PBEsol gives Mn (manganese) (Fm3̄m, cubic) a volume per atom of 10.4 Å³/atom. As measured, Mn (I-43m) has a volume of 12.20 Å³/atom (diffraction).

LAK predicts that AgAu3Se2 (R-3m) has a N(E) within ~0.2 eV of EF of 0.458 states/eV per atom.

LDA predicts that Ti₃Nb₃Al₂C₄ (P3m1, trigonal) (+1% biaxial strain in the (0001) plane) has a N(E) within ~0.4 eV of EF of 0.327 states/eV per atom.

PBE predicts that Cs₂AgInI₆ double perovskite has a volume per atom of 43.5 Å³/atom.